Simulation summary

When NiRuP6 in C2/m, #12 is calculated with DFT-r2SCAN, the V/N is 15 Å3/atom.

Measurements on ScAu (Pm-3m) find a volume of 19.14 Å³/atom (diffraction). We ran DFT-r2SCAN on ScAu in P2_1/m, #11 and found that its V/N is 20 Å3/atom.

We ran DFT-r2SCAN on Sc2Mg3Co2 in Cmmm and found that its V/N is 19 Å3/atom.

We ran r2SCAN+U on La2CoPdO6 in R-3, #148 and found that its V/N is 12 Å3/atom.